| compound | symmetry | case | functional | remark | calculated E_gap [eV] | measured |
|---|---|---|---|---|---|---|
| SnTaMoS6 | P3m1, #156 | - | MS-B86bl | - | 0.00 | - |
| AlIn3Se4 | Cm | P1 order with 0% unlike pairs | PBEsol+D3(BJ) | doubtful: a label or description may not fit the structure that was computed | 0.61 | - |
| Ag6SnSO8 | I4_1/amd, #141 | (110) in-plane biaxial strain of +2%, no out-of-plane cell relaxation | PBEsol | - | 0.00 | - |
| hafnium germanate (HfGeO4) | I-4m2, #119 | - | AM05 | - | 2.99 | - |
| NiPtAg4Cu10 | Pm | +3% uniaxial strain along [001], other dimensions held | HSE06 | - | 0.00 | - |
| W2Ir3Ru3 | P-3m1, #164 | - | HSE06 | - | 0.00 | - |
| Pt2Co3Ni2Al7 | P2/m, #10 | - | r2SCAN | - | 0.00 | - |
| Ca5PdCu4 | P4/mmm | on the lattice of Ca5PdAg4 | HISS | - | 0.00 | - |
| Pb2SeS | P-4m2, #115 | lattice fixed to that of Hg2SeS | HSE06 | - | 0.00 | unstrained PbS0.5Se0.5 (alloy, Fm-3m): band gap = 0.33 eV (300 K) |
| Cr2Co | Fd-3m, #227 | lattice fixed to that of Cr2Ru | PBEsol | - | 0.00 | - |
| cesium hydride (CsH) | Pm-3m, #221 | (111) in-plane biaxial strain of +3%, no out-of-plane cell relaxation | r2SCAN | - | 3.08 | CsH (Fm-3m): band gap = 4.4 eV (at zero pressure) |
| Ti4O5 | I4/m | +2% uniaxial strain along [001] | HSE06 | - | 0.00 | - |
| MoRu3 | Pmm2, #25 | +2% axial strain in the [010] direction | HSE06 | - | 0.00 | - |
| TiNi2Pd | P4/mmm, #123 | - | mBEEF | - | 0.00 | - |
| SnGe3 | R3m, #160 | at 0.5 GPa | optB88-vdW | - | 0.00 | - |
| MnCo2Sn | Fm-3m, #225 | - | HSE06 | - | 0.00 | - |